Computed values

Q: What does PBE+D3(BJ) give for GaAuSTe (space group No. 160) (P = 0.5 GPa)?
A: The (V − V_0)/V_0 is -0.899 %.

Task: estimate the MACE-MPA-0 (machine-learned potential) result for Ta₂SrBaO₆ (space group No. 38).
Answer: E_f -2.81 eV atom⁻¹

Q: What does DFT-PBEsol give for L12 Pt₃Ti (+2.4% equibiaxial strain in (001))?
A: The volume is 15.1 Å³ per atom.
Experimentally, unstrained Pt3Ti (Pm-3m) has a volume of 14.80 Å³/atom (diffraction).

Task: estimate the HSE06@PBE result for Re₂Se₄Cl₅ (space group No. 1).
Answer: maximum local spin moment 0.752 μ_B

Q: What does DFT-PBEsol give for GaInPAs (space group No. 160) (+0.5% equibiaxial strain in (0001))?
A: The strain component in the direction normal to (0001) is -0.267 %.

Q: What does DFT-r2SCAN give for SnTiBa₂O₆ (space group No. 123)?
A: The volume is 13.5 Å³ per atom.

Q: What does B3LYP give for Al₂NP (space group No. 156) (+2% equibiaxial strain in (0001))?
A: The calculated band gap is 1.09 eV.

Q: What does DFT-PBE give for MnCoP (space group Pnma) (-0.75% biaxial strain in the (001) plane)?
A: The volume is 11.2 Å³ per atom.
As measured, unstrained MnCoP (Pnma) has a volume of 11.64 Å³/atom (diffraction).

Q: What does HSE06@PBE give for 2H-SnS₂ (space group No. 164) ((0001) in-plane biaxial strain of +1%, no out-of-plane cell relaxation)?
A: The calculated smallest valence-to-conduction band gap at the same k-point is 2.325 eV.
Experiment gives unstrained SnS2 (P-3m1) a smallest direct gap of 2.88 eV (optical measurement).

Q: What does DFT (LDA) give for InGa2PBi2 (space group I-4m2) (+1% uniaxial strain along [100])?
A: The mean density of states in a window of roughly ±0.2 eV centred on E_F is 0.146 states/eV per atom.

Task: estimate the DFT-PBEsol result for FeB-type TiSi (-1% [010] uniaxial strain).
Answer: maximum distance from Si to its first-shell neighbors 2.751 Å and strain averaged over the two transverse directions 0.302 %

Task: estimate the DFT-r2SCAN result for ScInN2 (space group C2/m) (remark: doubtful: it includes the strain energy of another functional's geometry).
Answer: E_f -1.02 eV atom⁻¹